DFT results

| Formula | Symmetry | System | Functional | Result | experimental value |
|---|---|---|---|---|---|
| Bi2Si3O9 | #176 | lead-for-bismuth substitution (PbBi), 1/4 substitution | GGA-PBEsol | length of lattice vector a 6.776 Å; c-axis lattice parameter 9.692 Å; mean dopant-site bond length (CN = 3) 2.260 Å; atomic volume change ΔΩ/Ω0 0.294 % | - |
| 4H-SnS2 | P63mc | sheet, 3 layers | DFT-LDA | calculated band gap 1.1 eV | bulk SnS2 (4-layer polytype, P63mc): band gap = 2.22 eV (optical absorption) |
| CsLaSi4 | #20 | - | DFT-LDA | electronic DOS in a window of about ±0.4 eV centered on the Fermi energy 0.339 states/eV per atom | - |
| table salt | - | - | DFT-LDA | bulk modulus 32 GPa | bulk modulus = 25.3 GPa (300 K, adiabatic) |